CoAl in Pm-3m, on the lattice of RhAl by MACE-MPA-0 (machine-learned potential) -> isotropic aggregate VP 5.553 km s⁻¹, polycrystalline shear wave velocity 3.540 km s⁻¹, Debye temperature (elastic) 486.4 K; vs observed: unstrained CoAl (Pm-3m): Debye temperature 630 K (calorimetric, adiabatic low-temperature calorimetry)
Al in No. 225 by CHGNet 0.3.0 (machine-learned potential) -> isotropic aggregate VP 4.848 km s⁻¹, polycrystalline shear wave velocity 1.861 km s⁻¹, Debye temperature (elastic) 246.7 K; vs observed: longitudinal speed of sound 6.4 km/s (isotropic material), transverse speed of sound 3.1 km/s (273 K), Debye temperature 395 K (approximate value)
iron carbide Fe₄C in No. 221, on the lattice of Fe4N by PET-OMat-S (machine-learned potential) -> isotropic aggregate VP 5.685 km s⁻¹, polycrystalline shear wave velocity 2.393 km s⁻¹, Debye temperature (elastic) 364.3 K
Sr-Co compound SrCo₂ in No. 227 by PET-OMat-S (machine-learned potential) -> isotropic aggregate VP 3.691 km s⁻¹, polycrystalline shear wave velocity 1.575 km s⁻¹, Debye temperature (elastic) 204.9 K
Ga₄Sb₃P in No. 215, on the lattice of Ga4As3P by SevenNet-0 (machine-learned potential) -> isotropic aggregate VP 4.527 km s⁻¹, polycrystalline shear wave velocity 1.312 km s⁻¹, Debye temperature (elastic) 156.8 K
L12 La₃In by PET-OMat-S (machine-learned potential) -> isotropic aggregate VP 2.924 km s⁻¹, polycrystalline shear wave velocity 1.527 km s⁻¹, Debye temperature (elastic) 159.1 K
HfN in Fm-3m, on the lattice of TiN by PET-MAD-S 1.6 (machine-learned potential) -> isotropic aggregate VP 7.012 km s⁻¹, polycrystalline shear wave velocity 3.501 km s⁻¹, Debye temperature (elastic) 551.3 K; vs observed: unstrained HfN (B1, Fm-3m): Debye temperature 421 K (calorimetric, computed per mole of metal atoms only, low-temperature specific heat)
copper sulfide Cu₂S in No. 224 by revPBE (remark: doubtful) -> isotropic aggregate VP 4.062 km s⁻¹, polycrystalline shear wave velocity 0.957 km s⁻¹, Debye temperature (elastic) 118.4 K; vs observed: Cu2S (phase not stated): Debye temperature 145 K
antiperovskite Mn₃GaC in No. 221 by r2SCAN (remark: doubtful) -> isotropic aggregate VP 6.094 km s⁻¹, polycrystalline shear wave velocity 3.645 km s⁻¹, Debye temperature (elastic) 517.0 K
fcc Pd by EAM (force field) -> isotropic aggregate VP 4.658 km s⁻¹, polycrystalline shear wave velocity 2.027 km s⁻¹, Debye temperature (elastic) 278.2 K; vs observed: longitudinal speed of sound 4540 m/s (fcc, 293 K), transverse speed of sound 1900 m/s (fcc), Debye temperature 275 K (fcc, 298 K, calorimetric)
fcc Au by PET-OMAD-S (machine-learned potential) -> isotropic aggregate VP 3.089 km s⁻¹, polycrystalline shear wave velocity 0.954 km s⁻¹, Debye temperature (elastic) 126.0 K; vs observed: longitudinal speed of sound 3.24 km/s (approximate), transverse speed of sound 1.18 km/s, Debye temperature 165 K (fcc)
AgWO3 in Pm-3m by SevenNet-l3i5 (machine-learned potential) -> isotropic aggregate VP 4.566 km s⁻¹, polycrystalline shear wave velocity 1.540 km s⁻¹, Debye temperature (elastic) 222.6 K
L12 ScGa₃ in No. 221 by PET-OMat-S (machine-learned potential) -> isotropic aggregate VP 4.447 km s⁻¹, polycrystalline shear wave velocity 2.411 km s⁻¹, Debye temperature (elastic) 308.3 K
fcc Cu by BLYP (remark: doubtful) -> isotropic aggregate VP 4.468 km s⁻¹, polycrystalline shear wave velocity 2.122 km s⁻¹, Debye temperature (elastic) 305.4 K; vs observed: longitudinal speed of sound 4760 m/s, or 4.76 km/s (fcc), transverse speed of sound 2270 m/s (298 K, rolled), Debye temperature 345 K (approximate)
Ta-Mn-Co-Al compound TaMnCoAl in No. 216 by PET-OMat-S (machine-learned potential) -> isotropic aggregate VP 6.052 km s⁻¹, polycrystalline shear wave velocity 3.506 km s⁻¹, Debye temperature (elastic) 491.7 K
cubic BaSnO₃ in No. 221 by PBEsol -> isotropic aggregate VP 6.246 km s⁻¹, polycrystalline shear wave velocity 3.682 km s⁻¹, Debye temperature (elastic) 502.3 K; vs observed: longitudinal speed of sound 6150 m/s (cubic perovskite), transverse speed of sound 3.82 km/s (polycrystal, 95% dense, 295 K, ultrasonic pulse-echo), Debye temperature 497 K (cubic, single crystal, calorimetric, undoped, flux-grown, specific heat)
rocksalt InN in No. 225 by PBEsol -> isotropic aggregate VP 6.123 km s⁻¹, polycrystalline shear wave velocity 3.510 km s⁻¹, Debye temperature (elastic) 499.3 K; vs observed: InN (P63mc): Debye temperature 674 K (300 K)
Si-XII by SCC-DFTB (tight binding) -> isotropic aggregate VP 8.435 km s⁻¹, polycrystalline shear wave velocity 4.910 km s⁻¹, Debye temperature (elastic) 617.0 K; vs observed: Si (Fd-3m): longitudinal speed of sound 9050 m/s, or 9.05 km/s (average value), transverse speed of sound 5.34 km/s; Si (diamond, Fd-3m): Debye temperature 650 K
GaAl₂BN₄ in No. 42 by PET-MAD-S 1.6 (machine-learned potential) -> isotropic aggregate VP 9.611 km s⁻¹, polycrystalline shear wave velocity 5.458 km s⁻¹, Debye temperature (elastic) 855.8 K
Ta-Nb-W compound TaNbW₂ in No. 216 by SevenNet-0 (machine-learned potential) -> isotropic aggregate VP 4.593 km s⁻¹, polycrystalline shear wave velocity 1.617 km s⁻¹, Debye temperature (elastic) 212.6 K
Al₃AsSb₂ in No. 9 by PET-OMat-S (machine-learned potential) -> isotropic aggregate VP 4.908 km s⁻¹, polycrystalline shear wave velocity 2.824 km s⁻¹, Debye temperature (elastic) 308.2 K
lanthanum lutetium aluminum oxide LaLuAl₂O₆ in No. 225 by SevenNet-l3i5 (machine-learned potential) -> isotropic aggregate VP 6.995 km s⁻¹, polycrystalline shear wave velocity 4.028 km s⁻¹, Debye temperature (elastic) 607.6 K
Ba₃GeSe₄ in No. 221 by PET-MAD-S 1.6 (machine-learned potential) -> isotropic aggregate VP 3.915 km s⁻¹, polycrystalline shear wave velocity 2.209 km s⁻¹, Debye temperature (elastic) 226.5 K
Sc-Au-Sn compound ScAuSn in No. 216, on the lattice of LuAuSn by PBEsol -> isotropic aggregate VP 3.800 km s⁻¹, polycrystalline shear wave velocity 2.157 km s⁻¹, Debye temperature (elastic) 248.8 K
scandium tin carbide Sc₃SnC in No. 221 by PET-MAD-S 1.6 (machine-learned potential) -> isotropic aggregate VP 6.397 km s⁻¹, polycrystalline shear wave velocity 3.972 km s⁻¹, Debye temperature (elastic) 493.1 K
vacancy-ordered double perovskite Cs2SnCl6 in Fm-3m by MACE-MPA-0 (machine-learned potential) -> isotropic aggregate VP 2.318 km s⁻¹, polycrystalline shear wave velocity 1.375 km s⁻¹, Debye temperature (elastic) 139.0 K
strontium tantalum oxide SrTaO₃ in No. 221, on the lattice of BaTaO3 by MACE-MPA-0 (machine-learned potential) -> isotropic aggregate VP 5.383 km s⁻¹, polycrystalline shear wave velocity 2.804 km s⁻¹, Debye temperature (elastic) 386.3 K
cubic perovskite KPbCl₃ by SevenNet-l3i5 (machine-learned potential) -> isotropic aggregate VP 3.189 km s⁻¹, polycrystalline shear wave velocity 1.636 km s⁻¹, Debye temperature (elastic) 163.7 K
NaCl-type SnSe by PW91 -> isotropic aggregate VP 3.908 km s⁻¹, polycrystalline shear wave velocity 2.241 km s⁻¹, Debye temperature (elastic) 242.7 K; vs observed: SnSe (Pnma): longitudinal speed of sound 2730 m/s (ultrasonic pulse echo), transverse speed of sound 1250 m/s (ultrasonic pulse echo); SnSe (orthorhombic, Pnma): Debye temperature 210 K (80 K)
NaScZr2O6 in Fm-3m by MACE-MPA-0 (machine-learned potential) -> isotropic aggregate VP 7.878 km s⁻¹, polycrystalline shear wave velocity 4.165 km s⁻¹, Debye temperature (elastic) 572.0 K
magnesium zinc selenide Mg₃ZnSe₄ in No. 221 by PBEsol -> isotropic aggregate VP 5.157 km s⁻¹, polycrystalline shear wave velocity 3.016 km s⁻¹, Debye temperature (elastic) 367.1 K
Mo-Co-Cu compound Mo₆CoCu in No. 200 by MACE-MPA-0 (machine-learned potential) -> isotropic aggregate VP 6.286 km s⁻¹, polycrystalline shear wave velocity 3.059 km s⁻¹, Debye temperature (elastic) 415.6 K